Q: What does HSE06 give for monoclinic Eu2NiCuAl4 (space group Pm)?
A: The net magnetic moment μ is 1.83 μ_B/atom.

Q: What does PBEsol give for Mn5Ge3 (space group Im-3m)?
A: The net magnetic moment μ is 0.62 μ_B/atom.
Experimentally, MnGe0.6 (alloy, P63/mcm) has a saturation moment per atom of 1.762 μB (2 K, magnetization isotherm).

Task: estimate the PBEsol result for tetragonal Fe5Co3PdNi(110) surface (space group P4mm) (7.6 Å slab) (remark: doubtful).
Answer: net magnetic moment μ 2.01 μ_B/atom

Task: estimate the r²SCAN result for orthorhombic Pt3Ni7 (space group Pmm2).
Answer: net magnetic moment μ 0.66 μ_B/atom